First-principles data

| formula | space group | system | theory | result | experiment |
|---|---|---|---|---|---|
| Co | - | (110) film, about 8 Å thick | DFT-PBE | a 2.485 angstrom; lattice parameter b 3.514 angstrom; nearest-neighbor distance averaged over all atoms 2.379 angstrom; vertical distance between the top and bottom atoms 5.968 angstrom | - |
| MgCdTe2 | R3m | - | DFT-PBE | a 4.646 angstrom; unit-cell parameter c 22.69 angstrom; mass density 4.604 g/cm^3; nearest-neighbor distance averaged over all atoms 2.832 angstrom; shortest interatomic distance 2.822 angstrom | - |
| FeCo4Ni3 | P3m1 | Ga substituting for Co (next to 6 Co, 3 Fe and 3 Ni), 6.25% Ga | DFT-PBEsol | a 2.452 angstrom; unit-cell parameter c 15.93 angstrom; average distance from the impurity site to the 12 nearest atoms 2.468 angstrom; ΔV/V (per-atom volumes) -0.827 % | - |
| Ta₂NbC₃ | P3̄m1 | - | DFT-PBEsol | a 3.144 angstrom; unit-cell parameter c 7.695 angstrom | - |
| Si | Ia3̄ | - | DFT-PBE | a 6.658 angstrom | a = 6.64 Å (BC8, phase formed at high pressure) |
| Pt₂Ni₂Ga₃Al₃ | Pm | - | DFT-PBE | a 5.100 angstrom; lattice parameter b 4.165 angstrom; unit-cell parameter c 7.224 angstrom; mass density 8.633 g/cm^3; nearest-neighbor distance averaged over all atoms 2.489 angstrom; interaxial angle β in the conventional cell 90.06 ° | - |
| Na₃AuS₂ | R3̄c | arsenic substituting for sulfur, 25% As substitution | DFT-PBEsol | a 7.695 angstrom; unit-cell parameter c 16.75 angstrom; mean separation between the doped site and its nearest neighbour (NN) 2.363 angstrom; ΔV/V (per-atom volumes) 3.766 % | - |
| Na₃CaYSe₄ | P4̄3m | lanthanum substituting for yttrium, 1/4 substitution | DFT-PBEsol | a 6.512 angstrom; average distance from the impurity site to the 4 nearest atoms 2.913 angstrom; ΔV/V (per-atom volumes) 1.414 % | - |
| SrAg₂Si₂ | I4/mmm | - | DFT (LDA) | a 4.302 angstrom; unit-cell parameter c 10.28 angstrom; mass density 6.275 g/cm^3; nearest-neighbor distance averaged over all atoms 2.610 angstrom; shortest interatomic distance 2.327 angstrom | a = 4.383, c = 10.464 Å (X-ray powder diffraction), density = 5.94 g/cm³ (ThCr2Si2 type, X-ray density, X-ray diffraction) |
| Ti₃AlC₂ MAX phase | - | boron substituting for carbon, 8.33% B substitution | DFT-PBE | a 3.088 angstrom; unit-cell parameter c 18.72 angstrom; average distance from the impurity site to the 6 nearest atoms 2.187 angstrom; ΔV/V (per-atom volumes) 0.852 % | - |
| TiN | I4/mmm | S substituting for N, under +0.75% of biaxial strain in the (001) plane, 1 in 16 | DFT-PBEsol | a 2.997 angstrom; unit-cell parameter c 4.262 angstrom; average distance from the impurity site to the 6 nearest atoms 2.302 angstrom; ΔV/V (per-atom volumes) 1.700 % | - |
| CuSnO₂ | P4mm | - | PBE+D3(BJ) | a 3.864 angstrom; unit-cell parameter c 4.014 angstrom; mass density 5.935 g/cm^3; nearest-neighbor distance averaged over all atoms 2.037 angstrom; mean interlayer spacing ⟨d⟩ 4.014 angstrom | - |
| Sn₂Re₂AsS₇ | P3m1 | two solute atoms near each other | PBE+D3(BJ) | a 6.803 angstrom; unit-cell parameter c 11.71 angstrom; minimum distance between the two arsenic atoms 3.162 angstrom | - |
| MoVS₄ | P6̄m2 | - | PBE+D3(BJ) | a 3.143 angstrom; unit-cell parameter c 11.82 angstrom | - |
| TlIn | R-3m | Mg substituting for In, 1 in 16 | DFT-PBE | a 3.470 angstrom; unit-cell parameter c 16.84 angstrom; average distance from the impurity site to the 12 nearest atoms 3.415 angstrom; ΔV/V (per-atom volumes) -0.744 % | - |
| PbGe | F4̄3m | - | DFT-PBE | a 6.446 angstrom; mass density 6.940 g/cm^3; nearest-neighbor distance averaged over all atoms 2.791 angstrom; shortest interatomic distance 2.791 angstrom | - |